First-principles data

| Crystal | Space group | Case | Functional | Remark | Highest Γ-point phonon frequency [1/cm] | lab value |
|---|---|---|---|---|---|---|
| SnO2 | P42/nmc | on the lattice of ZrO2 | PBEsol | without LO-TO splitting | 691 | unstrained SnO2 (rutile, P42/mnm): highest zone-centre phonon 782 cm⁻¹ (single crystal, B2g) |
| Y-Cd compound YCd₃ | Fm3̄m | at 2 gigapascals | PET-OMat-S (machine-learned potential) | without LO-TO splitting | 157 | - |
| BaSrO2 | R-3m | - | PET-MAD-S 1.6 (machine-learned potential) | without LO-TO splitting | 417 | - |
| Sr-Cd-In-Bi compound Sr₂CdInBi₄ | I4̄m2 | - | PET-OMAD-S (machine-learned potential) | without LO-TO splitting | 131 | - |
| alpha-BeSO₄ | - | - | r²SCAN | without LO-TO splitting | 1136 | - |
| Hf₄Al₂CN | P3̄m1 | - | PET-OMat-S (machine-learned potential) | without LO-TO splitting | 614 | - |
| CaAgAs (calcium silver arsenide) | P6̄2m | biaxial ε∥ = +0.8%, (0001) plane | PBE+D3(BJ) | without LO-TO splitting | 240 | - |
| rutile GeO₂ | P4₂/mnm | - | PBE | without LO-TO splitting | 786 | highest zone-centre phonon 870 cm⁻¹ (rutile, single crystal, nonpolarized backscattering Raman) |
| LiBiF₄ (lithium bismuth fluoride) | R3̄m | - | PBE+D3 | without LO-TO splitting | 441 | - |
| CuPt-ordered Ga₂AsSb | - | keeping the Al₂AsSb lattice | PET-OMat-S (machine-learned potential) | without LO-TO splitting | 240 | - |
| La₃Si₇ (lanthanum silicide) | Cmmm | - | PET-MAD-S 1.6 (machine-learned potential) | without LO-TO splitting | 362 | - |
| MgCdCl₄ (magnesium cadmium chloride) | P2/m | - | PET-OMat-S+D3(BJ) (machine-learned potential) | without LO-TO splitting | 300 | - |